Simulation summary

CaMg₂CdO₄ [Cmmm] by r²SCAN+D3(BJ)-ATM → calculated VBM–CBM gap 3.00 eV
AlB2-type ZrB₂ [P6/mmm], (101̄0) in-plane biaxial strain of +1% by SCAN → calculated VBM–CBM gap 0.00 eV
NiZrF₆ [Fm3̄m], (001) biaxial strain, ε∥ = +1.5%, ε⊥ = 0 by PBE0-1/3 → calculated VBM–CBM gap 8.95 eV
ordered Ta₀.₂₅Nb₁.₇₅Pt [I4mm] by optB88-vdW → calculated VBM–CBM gap 0.00 eV
CsKAuP [P21/m] by DFT-LDA → calculated VBM–CBM gap 0.74 eV
half-Heusler TiCoAs [F-43m], at 8 GPa by TASK → calculated VBM–CBM gap 1.70 eV
RbAlC₂O₆ [R3̄], with the lattice vectors of KAlC₂O₆ by DFT-LDA → calculated VBM–CBM gap 4.43 eV
Zr₂VCrGe₂ [Immm] by r²SCAN+rVV10 (remark: doubtful) → calculated VBM–CBM gap 0.00 eV
Ca₂MgTe₃ [P3̄m1] by DD-r²SCANH → calculated VBM–CBM gap 2.88 eV
Sr₅Mg₃Ge₄ [P4̄3m] by HSE06 hybrid DFT → calculated VBM–CBM gap 1.04 eV
α-Ti [P6₃/mmc], [0001]–[112̄0] shear strain: +5.4% by HSE03 → calculated VBM–CBM gap 0.00 eV [measured: unstrained Ti (P63/mmc): band gap = 0 eV (a metal, no gap)]
AgAlS₂ [P3m1] by GLLB-SC → calculated VBM–CBM gap 3.15 eV [measured: AgAlS2 (I-42d): band gap = 3.13 eV (single crystal, room-temperature gap)]